Computed values

Within PET-MAD-S 1.6 (machine-learned potential), AlGa4P4Sb (space group R3m) is found to have a lowest optical phonon at the zone centre (negative if imaginary) of 44.63 cm⁻¹, a mean lattice thermal conductivity at 300 K of 26.13 W/(m K), a lattice thermal conductivity across the c axis at 300 K of 32.98 W/(m K), a lattice thermal conductivity along the c axis at 300 K of 12.43 W/(m K) and a mean lattice thermal conductivity at 300 K with a single isotope of each element of 27.08 W/(m K).
Sc4TiVNi6 (space group C2/m) (P = 5 GPa) was studied in r²SCAN+rVV10, where its volume equals 14.1 Å³/atom.
Al2AsSb (space group I-42d) was studied in DFT-r2SCAN, where its lattice constant a equals 5.933 Å, its lattice constant c equals 11.82 Å, its density equals 4.001 g/cm³, its mean distance to the nearest neighbour equals 2.523 Å, its shortest distance from Sb to its first shell of neighbours equals 2.660 Å and its longest distance from Sb to its first shell of neighbours equals 2.660 Å.
HfRuCoGa (space group F-43m) was studied in HSEsol, where its lowest optical phonon at the zone centre (negative if imaginary) equals 191.5 cm⁻¹.
TaV2MoS6 (space group R3) (P = 5 GPa) was studied in DFT-HSE06, where its volume equals 15.6 Å³/atom.
C15 TaCr2 (uniaxial [111] strain of +1%) was studied in BEEF-vdW, where its density of states within about 0.2 eV of the Fermi level equals 1.042 states/eV per atom, its energy relative to the unstrained cell equals 0.951 meV/atom and its uniaxial stress, positive in tension equals 2.344 GPa.
Within DFT-r2SCAN, LaPt4Ag (space group P-6m2) is found to have a density of 14.95 g/cm³, a mean distance to the nearest neighbour of 2.783 Å, a lattice constant a of 5.418 Å, a lattice constant c of 4.489 Å and a mean distance from the Ag site to its 6 nearest neighbours of 2.739 Å.
Within DFT-HSE06, Ba6Bi3IBr2 (space group C2/m) is found to have a theoretical band gap of 1.46 eV.
Sc2SbS (space group C2/m) was studied in AM05, where its volume equals 20.6 Å³/atom.
Within DFT (LDA), ZrMoSi (space group P-62m) is found to have a density of states within about 0.2 eV of the Fermi level of 1.059 states/eV per atom.
Within DFT-HSE06, Ta3NbAs4 (space group C2) is found to have an energy of mixing from TaAs and NbAs in the I41md structure of -1.735 meV/atom.
Within DFT-PBEsol, SnGeSi (space group C2/m) (biaxially strained by -2.4% in the (100) plane) is found to have a lowest optical phonon at the zone centre (negative if imaginary) of 48.89 cm⁻¹.
VTiSi (space group P4/nmm) was studied in DFT-r2SCAN, where its phonon-limited resistivity at 300 K equals 30.2 μΩ cm.
LiCu3SSe (space group P3m1) was studied in DFT-HSE06 (remark: without LO-TO splitting), where its top optical phonon equals 411 cm-1.
K3F2Br (space group Immm) ([100] axis strained by +4.5%, remaining dimensions unchanged) was studied in SG4 (remark: without LO-TO splitting), where its top optical phonon equals 205 cm-1.
Within DFT-PBEsol, Ga2NAs (space group P3m1) (biaxially strained by -0.5% in the (0001) plane) is found to have a density of states within about 0.2 eV of the Fermi level of 0.140 states/eV per atom, a Drude plasma energy (mean over directions) of 2.711 eV, a Drude plasma energy (in the basal plane) of 3.000 eV, a Drude plasma energy (along c) of 2.014 eV, a resistivity times mean free path, ρλ (mean over directions) of 40.11 10⁻¹⁶ Ω m² and a resistivity times mean free path, ρλ (in the basal plane) of 32.54 10⁻¹⁶ Ω m².
GaAl2P2As (space group P3m1) was studied in PET-OMat-S (machine-learned potential), where its mean lattice thermal conductivity at 300 K equals 37.42 W/(m K), its lattice thermal conductivity across the c axis at 300 K equals 40.97 W/(m K), its lattice thermal conductivity along the c axis at 300 K equals 30.32 W/(m K) and its mean lattice thermal conductivity at 300 K with a single isotope of each element equals 37.95 W/(m K).
Within DFT-r2SCAN, NbZn2 (space group I4/mmm) (remark: without LO-TO splitting) is found to have a top optical phonon of 213 cm-1.
Within DFT-r2SCAN, tetragonal SiS2 (space group I-42d) (+0.75% uniaxial strain along [110]) is found to have a volume of 22.4 Å³/atom. In the lab, unstrained SiS2 (I-42d) shows a volume of 21.34 Å³/atom (diffraction).
RbNaAg4Au2S4 (space group C2/m) was studied in DFT-PBEsol, where its volume equals 25.6 Å³/atom.
Within DFT-PBEsol, calcite CaCO3 (space group R-3c) is found to have a theoretical band gap of 5.03 eV.
Within DFT-PBEsol, ScInCu2O4 (space group P-3m1) ((1,1) superlattice) is found to have a density of 5.546 g/cm³, a mean distance to the nearest neighbour of 1.900 Å, a lattice constant a of 3.256 Å, a lattice constant c of 11.44 Å, a mean distance from Sc to its 6 nearest neighbours of 2.125 Å and a mean distance from In to its 6 nearest neighbours of 2.173 Å.
Within DFT-r2SCAN, BSi2P (space group I-42d) (uniaxial [100] strain of +1.2%) is found to have an energy relative to the unstrained cell of 1.374 meV/atom and a uniaxial stress, positive in tension of 2.467 GPa.
alpha-quartz SiO2 (space group P3221) was studied in GLLB-SC, where its theoretical smallest direct gap equals 10.20 eV. When SiO2 (P42/mnm) is measured, the optical gap is 8.75 eV (single crystal, 290 K, optical absorption threshold).